MVS run on HfGaAl (P4/nmm), (001) surface plane, 14.0 Å thick layer finished: work function Φ = 4.10 eV
DFT-PBEsol run on ordered Cs0.2Rb0.8F (C2/m), (010) surface plane, 8.0 Å thick layer finished: surface formation energy = 0.31 J m⁻²
hybrid DFT (HSE06) run on Sr2PdO4 (Pbam), (010) surface, 9.8 Å film finished: ionization potential (IP) = 4.82 eV
DFT-PBEsol run on VPt7 (I4/mmm), (100) surface plane, 9.7 Å thick layer finished: magnetic moment per atom = 0.05 μ_B/atom
PBEsol+D3 run on ordered CsCl0.75Br0.25 (I4/mmm), (100) surface plane, 10.5 Å thick layer (remark: doubtful: it includes the strain energy of another functional's geometry) finished: surface formation energy = 0.19 J m⁻²
hybrid DFT (HSE06) run on BaSrTa2O7 (Immm), nitrogen-for-oxygen substitution (N_O) (site 4 of 5), on 1 of 28 sublattice sites finished: theoretical widest DOS gap near the Fermi level EF = 2.422 eV, theoretical highest occupied to lowest unoccupied eigenvalue gap = 2.422 eV, total magnetic moment per cell = 1 μB, highest spin magnetic moment among all atomic sites = 0.670 μB
hybrid DFT (HSE06) run on Nb4VC2N3 (Amm2), neutral vanadium monovacancy (v_V), relative to the pure elements, supercell of 50 atoms (remark: doubtful: it includes the strain energy of another functional's geometry) finished: E_f = 4.80 eV
DFT-PBEsol run on C54 TiSi2 (Fddd), germanium-for-silicon substitution (Ge_Si), on 1 of 24 sublattice sites finished: D(E) averaged from about 0.4 eV below to about 0.4 eV above EF = 0.370 states/eV per atom
DFT (r2SCAN) run on Ca5Au2 (C2/c) finished: lattice parameter a = 16.83 angstrom, lattice parameter b = 6.905 angstrom, lattice parameter c = 7.709 angstrom, mass density = 4.446 g/cm3, nearest-neighbor distance averaged over all atoms = 3.006 angstrom, interaxial angle β in the conventional cell = 97.64 ° [experimental value: a = 16.857, b = 6.809, c = 7.746 Å (diffraction, on the paper's own axes)]
rVV10 run on SrPtAl6 (P4/mmm) finished: D(E) averaged from about 0.4 eV below to about 0.4 eV above EF = 0.299 states/eV per atom
DFT-PBEsol run on CoAg2Cu2 (I4/mmm), (101) surface plane, 8.1 Å thick layer finished: surface formation energy = 1.61 J m⁻²
hybrid DFT (HSE06) run on MgV2O6 (C2/c) finished: volume per atom = 13.6 A^3/atom [experimental value: MgV2O6 (C2/m): volume = 11.28 Å³/atom (diffraction)]